Computed values

Formula, Space group, Case, experiment, Theory, Remark, Volume [Å³ per atom]
Ti2TaAl5, Pmm2, -, -, MACE-MPA-0 (machine-learned potential), -, 16
Sn3Pb2Si3, Amm2, -, -, MACE-MPA-0 (machine-learned potential), -, 31
L12 Pt3Ag, Pm-3m, +0.8% (001) biaxial strain, unstrained Pt3Ag (Pm-3m): volume = 14.83 Å³/atom (diffraction), DFT-r2SCAN, -, 16
MgZnS2, Pna21, -, -, PET-OMat-S (machine-learned potential), -, 22
GaAl2As3, C222, -, -, DFT (LDA), -, 22
Na3In2GaO6, P-31m, -, -, r²SCAN+rVV10+SOC, -, 12
Ca8N2Sb2TeSe, Amm2, -, -, DFT-HSE06, -, 25
Rb2GeF2Cl4, I4/mmm, -, -, DFT-PBEsol, -, 25
BaLaZn2Si2, P-3m1, -1% (0001) biaxial strain, -, DFT-HSE06, -, 24
Cs2CdSnBr6, Fm-3m, -, -, WC, -, 36
TiNbNi2Zn2, P-3m1, -, -, rVV10, -, 14
Al3InSb4, P-43m, -, -, DFT-r2SCAN, -, 31
CsK2RbAu2P2, Pm, -2% biaxial strain in the (001) plane, -, DFT-PBEsol, -, 29
ZnWO4, I41/a, -, "ZnWO4 (P2/c): volume = 11.07 Å³/atom (293 K, diffraction)", DFT-PBEsol, doubtful: it relaxed to a cell whose proportions differ from the given one's by over 8%, 11
WMoTe4, P-6m2, -, -, r²SCAN+rVV10, -, 26
Ni2AuZn, Cmmm, -, -, DFT-HSE06, -, 13
SnSSe, I212121, -, -, PET-MAD-S 1.6 (machine-learned potential), -, 30
ZnO, F-43m, -, "ZnO (P63mc): volume = 11.90 Å³/atom (298 K, diffraction)", DFT (LDA), -, 11
CClN, Pmmn, -, volume = 21.63 Å³/atom (diffraction), HSE06+D3, -, 22
BaLaGa2O6, Fm-3m, -, -, SevenNet-l3i5 (machine-learned potential), -, 13
Ga2O3, R-3, -, "Ga2O3 (C2/m): volume = 10.44 Å³/atom (273 K, diffraction)", r²SCAN-L, -, 10
LiAg2Al3Te6, P31m, -, -, DFT-PBEsol, -, 26
HfSeTe, P3m1, -, -, r²SCAN+rVV10, -, 28
PtCuZn4, C2/m, -, -, r²SCAN+D3(BJ)-ATM, -, 13
AlB2-type ZrB2, P6/mmm, -, volume = 10.18 Å³/atom (diffraction), DFT (LDA), -, 10
Lu3AlO, Pm-3m, -, -, OFR2, -, 19
SrRu2O6, P-31m, +1.6% biaxial strain in the (10-10) plane, -, DFT-HSE06, -, 14
GdCoSi, P4/nmm, -, -, SOGGA, -, 17
CsSrInI6, P312, -, -, rSCAN, -, 54
CuBiS2, R-3m, -, CuBiS2 (Pnma): volume = 21.85 Å³/atom (diffraction), WC, -, 27
ZnSe, R3m, -, ZnSe (F-43m): volume = 22.76 Å³/atom (diffraction), PET-OMat-S (machine-learned potential), -, 24
LiIrSe2, R-3m, +1.5% biaxial strain in the (11-20) plane, -, WC, -, 19